{"compound": "CrNi3Ag3O8", "space_group": "R-3m, rhombohedral", "method": "r²SCAN", "largest spin moment on one atom [μB]": 2.670}
{"compound": "Al2In2As2SbP", "space_group": "P1, triclinic", "system": "P1 ordering, 67% unlike pairs", "method": "PBE", "mean electron mass [m_e]": 0.05}
{"compound": "Ni2CaO4", "space_group": "I41/a, tetragonal", "method": "PBE", "largest spin moment on one atom [μB]": 0.707}
{"compound": "MoWS4", "space_group": "P-3m1, trigonal", "system": "+0.5% biaxial strain parallel to (0001)", "method": "r²SCAN+D3(BJ)+SOC", "volume [Å³/atom]": 18}
{"compound": "Al10WNb", "space_group": "P312, trigonal", "system": "+3% biaxial strain in (0001), no Poisson relaxation", "method": "r²SCAN", "mean distance to the nearest neighbour [Å]": 2.777, "shortest distance from W to its first shell of neighbours [Å]": 2.760, "longest distance from W to its first shell of neighbours [Å]": 2.918}
{"compound": "Cu4S2TeSe", "space_group": "P-6m2", "method": "PBEsol", "volume [Å³/atom]": 16}
{"compound": "Pb2SbBr", "space_group": "P4/mmm, tetragonal", "method": "PBE", "remark": "without LO-TO splitting", "top optical phonon [cm-1]": 99}
{"compound": "cristobalite-type BPO4", "space_group": "I-4", "method": "r²SCAN0", "calculated band gap [eV]": 10.6}
{"compound": "epsilon-TiH2", "space_group": "I4/mmm", "system": "-0.8% biaxial strain in the (001) plane", "method": "vdW-DF2", "remark": "without LO-TO splitting", "top optical phonon [cm-1]": 1308}
{"compound": "PtZnO3", "space_group": "Cmcm, orthorhombic", "system": "at 6 GPa", "method": "PBE", "remark": "doubtful", "hole mass (harmonic mean over directions) [m_e]": 1.438}
{"compound": "Sr2HfTiO6", "space_group": "P4/mmm", "system": "at 4 GPa", "method": "PBEsol", "mean electron mass [m_e]": 0.59}
{"compound": "PbHgAuAs2", "space_group": "Cm, monoclinic", "method": "PBEsol", "density [g/cm³]": 10.61, "mean distance to the nearest neighbour [Å]": 2.689, "lattice constant a [Å]": 11.73, "lattice constant b [Å]": 3.583, "lattice constant c [Å]": 12.58, "β of the conventional cell [°]": 116.6}
{"compound": "Chevrel phase CaMo6S8", "method": "PBEsol", "energy of formation [eV/atom]": -1.0}
{"compound": "WTaS2Se2", "space_group": "P3m1, trigonal", "system": "-2.4% biaxial strain parallel to (0001)", "method": "PBE+D3(BJ)", "density of states within about 0.2 eV of the Fermi level [states/eV per atom]": 0.442, "energy relative to the unstrained cell [meV/atom]": 18.57, "mean in-plane stress, positive in tension [GPa]": -6.506}
{"compound": "silicon(IV) oxide (SiO2)", "space_group": "C2, monoclinic", "system": "at 10 GPa", "lab value": "SiO2 (P3221) at ambient pressure: volume 12.56 Å³/atom (diffraction)", "method": "PET-OMat-S+D3(BJ) (machine-learned potential)", "volume [Å³/atom]": 13}
{"compound": "SnTiBa2O6", "space_group": "Pmm2, orthorhombic", "method": "r²SCAN", "calculated band gap [eV]": 2.4}